At the WC level, a neutral Au vacancy (site 1 of 2) in Zr3Ti3Au2 (Pmm2) (32-atom cell) shows a density of electronic states g(E) within roughly 0.4 eV on either side of the Fermi level of 1.202 states/eV per atom.
According to HSE06 hybrid DFT, InAl2Sb3 (Cc) has a shortest interatomic contact of 2.662 angstrom.
According to DFT (PBEsol), the (110) surface of Y3Co2Zn (P4/mmm) (4.7 Å film) has a work function φ of 2.93 eV.
According to BEEF-vdW, BaRuIrO6 (P312) has a net magnetization of 0.11 μB/atom.
According to DFT (PBEsol), a Cl substitutional on I (Cl_I) (4-fold site) in monoclinic EuI2 (1 in 16) has a total magnetization of the cell of 56 Bohr magnetons and a max. atomic spin moment m_s of 6.938 Bohr magnetons.
According to DFT (PBEsol), the (110) surface of Ta2Nb5 (I4/mmm) (9.3 Å film) has a density of electronic states g(E) within roughly 0.2 eV on either side of the Fermi level of 1.300 states/eV per atom.
According to HSE06 hybrid DFT, Cl substituting for S (site 1 of 5) in NaPS3 (P21/m) (1 in 24) has a calculated max. energy gap near E_F of 1.505 eV, a calculated ε(lowest unoccupied) − ε(highest occupied) of 1.505 eV, a total magnetization of the cell of 1 Bohr magnetons and a max. atomic spin moment m_s of 0.214 Bohr magnetons.
According to optPBE-vdW, a neutral Al antisite on the Y site (Al_Y) (next to 16 Al) in Y2CuAl7 (P4mm, tetragonal) (30-atom cell, from the pure elements) (remark: doubtful: it includes the strain energy of another functional's geometry) has a formation energy of 2.72 eV.
According to HSE12, a neutral vacant Pd site (Va_Pd) in Pd4Ag3Te (I4/mmm, tetragonal) (32-atom cell) has a density of electronic states g(E) within roughly 0.4 eV on either side of the Fermi level of 0.306 states/eV per atom.
At the MS-PBEl level, Hf2Zr2SO5 (P1, triclinic) (remark: doubtful: it includes the strain energy of another functional's geometry) shows a mixing enthalpy with respect to C2/m HfZrS3 and C2/m HfZrO3 of 21.31 meV per atom.
At the HSE06 hybrid DFT level, a S substitutional on O (S_O) (site 3 of 4) in Ba2WO5 (Pnma, orthorhombic) (1 in 20) shows a calculated max. energy gap near E_F of 3.154 eV and a calculated ε(lowest unoccupied) − ε(highest occupied) of 3.154 eV. As measured, undoped Ba2WO5 (Pnma) has a band gap of 3.9 eV (powder, UV-vis diffuse reflectance).
According to r²SCAN+D3(BJ)-ATM, V2TiO5(001) (Cmcm, orthorhombic) (14.6 Å film) has an electron affinity (EA) of 3.75 eV.
At the r2SCAN meta-GGA level, Au3Sn3BiSb2 (P1, triclinic) shows a mean separation ⟨d⟩ between bismuth and its 4 closest neighbors of 2.971 angstrom.
At the GW (G0W0@r²SCAN) level, an Ag substitutional on Al (Ag_Al) in rhombohedral BiAlO3 (R3c, rhombohedral) (1 in 8) shows a calculated ε(lowest unoccupied) − ε(highest occupied) of 2.096 eV.
According to HSE06 hybrid DFT, ordered InP0.5Sb0.5(110) (I-42d, tetragonal) (6.6 Å film) has an ionisation energy of 5.20 eV.
According to rVV10, Mo2ReS5Te (Cm, monoclinic) has a volume of 20.0 A^3/atom.
At the SG4 level, BaSi2 (P4332) (remark: doubtful: the k-points may have missed a band edge, or a crossing of bands) shows a calculated ε(lowest unoccupied) − ε(highest occupied) of 0.067 eV.
According to r²SCAN+rVV10, a neutral vacant Ni site (Va_Ni) in TiNi2Si2 (I4/mmm, tetragonal) (25-atom cell, from the pure elements) (remark: doubtful: it includes the strain energy of another functional's geometry) has a formation energy of 1.28 eV.
According to r2SCAN meta-GGA, WNi8(001) (I4/mmm, tetragonal) (3.5 Å film) has a density of electronic states g(E) within roughly 0.2 eV on either side of the Fermi level of 1.551 states/eV per atom.
According to DFT (PBEsol), a (100) film of Sr2RhCuO6 (about 10 Å thick, with N for the outermost O) has a work function φ of 5.04 eV.
According to DFT (PBEsol), NaBC (P-6m2, hexagonal) has a calculated max. energy gap near E_F of 0.438 eV and a calculated ε(lowest unoccupied) − ε(highest occupied) of 0.438 eV.
At the MS1 level, a neutral vacant Na site (Va_Na) in Na2PdH4 (I4/mmm, tetragonal) (28-atom cell) shows a total magnetization of the cell of 1 Bohr magnetons and a max. atomic spin moment m_s of 0.210 Bohr magnetons.
According to r2SCAN meta-GGA, a Sn substitutional on Pb (Sn_Pb) in beta-PbO2 (1 in 8) has a substitution energy E_sub of -2.55 eV.
At the r2SCAN meta-GGA level, Cs2Cd2OSe2 (C2/m, monoclinic) shows a volume of 29.7 A^3/atom.